Within r2SCAN, RuTiBaO6 (space group P-31c, No. 163) is found to have a ΔHf of -2.32 eV per atom. Al2InSb3 (space group Imm2, No. 44) (under +2.25% shear between [010] and [100]) was studied in LDA (remark: without LO-TO splitting), where its highest optical phonon frequency at Γ equals 316 cm⁻¹. Within SCAN+rVV10, ZnCu2GeTe4 (space group Ama2, No. 40) (remark: doubtful: it includes the strain energy of another functional's geometry) is found to have a ΔHf of -0.11 eV per atom. AlGa4CuTe8 (space group P-42m, No. 111) (uniaxially strained by +1.5% along [001]) was studied in Hartree-Fock, where its calculated smallest direct gap equals 6.244 eV. PtWHf2 (space group P4/mmm, No. 123) was studied in BEEF-vdW (remark: without LO-TO splitting), where its highest optical phonon frequency at Γ equals 172 cm⁻¹. Au5Si3 (space group P4/mmm) was studied in r2SCAN, where its ΔHf equals 0.26 eV per atom. Sn4ZnSe2Te3 (space group R3m) was studied in AM05 (remark: doubtful: it includes the strain energy of another functional's geometry), where its ΔHf equals -0.28 eV per atom. Nb3ZrN4 (space group Pm-3m, No. 221) (using the ZrSc3N4 cell parameters) was studied in LDA (VWN), where its density of states N(E) averaged over approximately EF ± 0.2 eV equals 0.518 states/eV per atom. Hf3Ta3Si4 (space group Amm2) was studied in PET-OMat-S (machine-learned potential), where its lowest zone-centre optic mode frequency (negative when imaginary) equals 88.67 cm⁻¹. Fe2NbBa3S9 (space group P-3m1, No. 164) was studied in PET-OMat-S (machine-learned potential), where its lowest zone-centre optic mode frequency (negative when imaginary) equals -120.3 cm⁻¹. Within rVV10, Mo4TiSSe9 (space group P3m1) is found to have an average volume per atom of 21.1 Å³ per atom. Within r2SCAN, SnPb5S6 (space group P2/m, No. 10) is found to have an a-axis lattice constant of 7.287 Å, a lattice constant b of 4.207 Å, a cell parameter along the c axis of 10.30 Å, a density ρ of 7.083 g/cm3, an average nearest-neighbor distance ⟨dNN⟩ of 2.959 Å and a β (conventional cell) of 90.01 °. AlNaGeSe4 (space group I-4, No. 82) was studied in WC, where its calculated VBM–CBM gap equals 1.79 eV. CrNbP (space group P-62m, No. 189) was studied in PBEsol, where its density of states N(E) averaged over approximately EF ± 0.2 eV equals 0.804 states/eV per atom, its spin polarization ratio near the Fermi energy equals 10.03 % and its largest local magnetic moment (spin contribution) equals 0.130 μ_B. Fe6Mn (space group C2/m, No. 12) (uniaxially strained by +2% along [010]) was studied in PBEsol (remark: not the ground state; doubtful), where its a-axis lattice constant equals 10.48 Å, its lattice constant b equals 2.460 Å, its cell parameter along the c axis equals 5.917 Å, its density ρ equals 9.138 g/cm3, its average nearest-neighbor distance ⟨dNN⟩ equals 2.408 Å and its minimum first-shell distance around Fe equals 2.403 Å. Within HSE06, PtRuLaSi2 (space group P4/nmm, No. 129) is found to have a ΔHf of -1.16 eV per atom. Ga4V5 (space group I4/mmm, No. 139) ((001) in-plane biaxial strain of +1.5%) was studied in PBEsol, where its density of states N(E) averaged over approximately EF ± 0.2 eV equals 0.542 states/eV per atom, its energy relative to the unstrained structure equals 3.307 meV atom⁻¹ and its average in-plane normal stress (+ tensile, − compressive) equals 2.645 GPa. Within HSE06, trirutile VTa2O6 ((001) in-plane biaxial strain of +3%) (remark: not the ground state) is found to have a calculated VBM–CBM gap of 1.23 eV. Within PET-OMAD-S (machine-learned potential), In3As2Sb (space group Immm, No. 71) is found to have a Hill-averaged shear modulus GH of 22.04 GPa, a modulus of elasticity (Hill average) of 58.87 GPa, an isotropic Poisson ratio (VRH) of 0.335, a polycrystalline longitudinal sound velocity of 3.555 km s⁻¹, a transverse sound velocity vt of the polycrystalline aggregate of 1.769 km s⁻¹ and a ΘD (elastic) of 204.3 K. SrGaAlS4 (space group P4/nbm) was studied in HSE06, where its average volume per atom equals 23.9 Å³ per atom. Within r2SCAN+rVV10, VSnS2Se2 (space group Pm) (+4.5% biaxial strain in the (100) plane) is found to have a density of states N(E) averaged over approximately EF ± 0.2 eV of 0.491 states/eV per atom, a spin polarization ratio near the Fermi energy of 51.09 % and a largest local magnetic moment (spin contribution) of 1.296 μ_B. Within r2SCAN+D3(BJ), CdSr2GeN (space group P2_1/m, No. 11) is found to have a calculated VBM–CBM gap of 0.00 eV. Y4CGa2 (space group I4/mmm, No. 139) was studied in PBEsol, where its c44 equals 14.44 GPa, its isotropic Poisson ratio (VRH) equals 0.313, its polycrystalline longitudinal sound velocity equals 4.641 km s⁻¹, its transverse sound velocity vt of the polycrystalline aggregate equals 2.420 km s⁻¹ and its ΘD (elastic) equals 282.1 K. Within rev-vdW-DF2, PbZr4SiN2 (space group P2/m, No. 10) (remark: doubtful: it includes the strain energy of another functional's geometry) is found to have a ΔHf of -1.09 eV per atom. BiCuCa (space group Pnma, No. 62) was studied in PBEsol, where its density ρ equals 7.513 g/cm3, its average nearest-neighbor distance ⟨dNN⟩ equals 2.837 Å, its a-axis lattice constant equals 7.597 Å, its lattice constant b equals 4.621 Å, its cell parameter along the c axis equals 7.872 Å and its minimum distance from Bi to any other atom equals 2.701 Å. C34H54Te2 (space group P-1, No. 2) was studied in r2SCAN+D3(BJ) (remark: doubtful: the cell isn't fully relaxed), where its directional harmonic mean hole mass ⟨1/mh*⟩⁻¹ equals 1.835 m_0. Within PBEsol+DMFT, CrPd2Ag (space group P4/mmm) (at 16 GPa) is found to have a largest long-lived d-shell local moment in the paramagnetic state of 4.108 μ_B and a max. instantaneous d moment of 4.231 μ_B. When PuK2Cl6 (C2/m) is measured, the volume is 31.14 Å³/atom (diffraction). Within PET-OMat-S (machine-learned potential), PuK2Cl6 (space group P-3m1, No. 164) is found to have an average volume per atom of 31.2 Å³ per atom. Within PBEsol, Al3NAs2 (space group P-3m1, No. 164) is found to have a lowest zone-centre optic mode frequency (negative when imaginary) of -167.5 cm⁻¹. Rh5Zn4Al (space group P4/mmm) was studied in optB88-vdW (remark: doubtful: it includes the strain energy of another functional's geometry), where its ΔHf equals -0.52 eV per atom. MgTaAu6 (space group P4/mmm) (+2.4% biaxial strain in the (100) plane, other dimensions held) was studied in HSE06, where its calculated VBM–CBM gap equals 0.00 eV. Experiment gives unstrained WMgO4 (wolframite, P2/c) a band gap of 4.06 eV (direct, optical absorption). huanzalaite (WMgO4) ((001) in-plane biaxial strain of -0.5%) was studied in HSE06, where its calculated VBM–CBM gap equals 4.89 eV.